Calculated properties

Ba2LaOsO6 in No. 12
functional: DFT-r2SCAN
density: 7.35 g/cm³
energy above competing phases: -51 meV/atom
cohesive energy: 5.99 eV/atom

LaIrGe in No. 129
functional: DFT-PBE
formation energy: -0.79 eV/atom

B1 magnesium selenide
functional: DFT-PBE
magnetic moment: 0.00 μB/atom

Hg2SnSe4 in Pmn21, temperature: 300
functional: Boltzmann equation in PET-MAD, on a structure that the potential relaxed and DFT didn't
mean lattice thermal conductivity at 300 K by the Boltzmann equation in a learned potential: 0.61 W/(m K)
mean lattice thermal conductivity with one isotope of each element at 300 K by the Boltzmann equation in a learned potential: 0.62 W/(m K)
mean width of the phonons, as a share of their frequency, at 300 K by the Boltzmann equation in a learned potential: 5.2 %
share of the lattice thermal conductivity that is tunnelling between modes at 300 K by the Boltzmann equation in a learned potential: 12 %
share of the heat-carrying phonons' scattering that is by four-phonon collisions at 300 K by the Boltzmann equation in a learned potential: 18 %
free path beyond which half of the heat is carried at 300 K by the Boltzmann equation in a learned potential: 39.0 nm

K7Mn2O6I3 in No. 174
functional: DFT-r2SCAN
largest atomic moment: 2.41 μB
magnetisation: 0.00 T
lead of parallel spins over the best other order: -159 meV per magnetic atom

Hf2Ni2Hg in No. 65
functional: DFT-r2SCAN
bulk modulus: 125 GPa

MgMn2Ga4 in P4/mbm
functional: DFT-r2SCAN
formation energy: -0.08 eV/atom

Zr2I3Br in P21/m
functional: r²SCAN+rVV10
formation energy: -1.15 eV/atom

CrHfTaO6 in No. 149
functional: DFT-PBE
density: 8.13 g/cm³
energy above competing phases: 36 meV/atom
cohesive energy: 6.93 eV/atom

half-Heusler LiMgP
functional: DD-RSH-CAM
computed excess of the least direct gap over the band gap by DD-RSH-CAM: 1.11 eV

CsCoScTe3 in Cmcm
functional: DFT-r2SCAN
volume: 33.9 Å³/atom

cesium tin iodide in No. 62
functional: DFT-r2SCAN
shear modulus: 7 GPa
Young's modulus: 19 GPa

full-Heusler Co2HfSn
functional: DFT-PBE
volume: 15.3 Å³/atom
expt.: volume 15.03 Å³/atom (diffraction)

Ir7Si in No. 225
functional: DFT-r2SCAN
formation energy: -0.10 eV/atom

Na6PdI6Br2 in No. 225, double counting: following, kelvin: 600
functional: PBEsol+DMFT at 600 K, paramagnetic
paramagnet's largest lasting local moment along one axis by DMFT: 1.0 μB
largest instantaneous local moment along one axis by DMFT: 1.23 μB

Cs2TeSe in Imm2
functional: r²SCAN+rVV10
formation energy: -1.07 eV/atom

Sc3AlC4 in No. 71
functional: DFT-r2SCAN
shear modulus: 136 GPa
Young's modulus: 323 GPa

cesium nitrite in No. 4
functional: r²SCAN+rVV10
formation energy: -1.05 eV/atom
expt.: CsNO2 (Pm-3m): formation enthalpy -85 kcal/mol (298 K)

CsTaN2 in No. 122
functional: r²SCAN+rVV10
density: 6.78 g/cm³
energy above competing phases: -256 meV/atom
cohesive energy: 5.85 eV/atom

CdS2O7 in P-1
functional: DFT-r2SCAN
density: 2.98 g/cm³
energy above competing phases: 6 meV/atom
cohesive energy: 4.10 eV/atom

LiBiF4 in No. 88
functional: DFT-r2SCAN
computed band gap: 5.41 eV

BeIn2Te4 in No. 82
functional: r²SCAN+rVV10
volume: 31.6 Å³/atom

CsLiF2 in Fd-3m
functional: DFT-r2SCAN
volume: 17.7 Å³/atom
expt.: CsLiF2 (C2/c): volume 17.88 Å³/atom (diffraction)

strontium hydroxide in No. 164
functional: r²SCAN+rVV10
volume: 12.4 Å³/atom